Simulation summary

Ge₂SSe in P2₁/m, No. 11, two-dimensional structure, 2-layer-thick film / PBE0@PBE / valence band maximum below the vacuum level 5.34 eV; vs measured: Ge2SSe (alloy, Pnma): ionisation energy = 5.6 eV (XPS)
zinc-blende SiGe in F-43m, No. 216 / Tersoff (force field) / enthalpy of mixing ΔH_mix with respect to pure Fd-3m germanium and Fd-3m silicon 8.959 meV atom⁻¹
LaPd₂Ge₂ in I4/mmm, No. 139 / DFT-r2SCAN / a 4.384 Å / c lattice constant 10.13 Å; vs measured: a = 4.338, c = 10.063 Å (CeAl2Ga2 type)
B2 cesium bromide / DFT-PBEsol / computed electronic band gap 4.43 eV; vs measured: band gap = 7.3 eV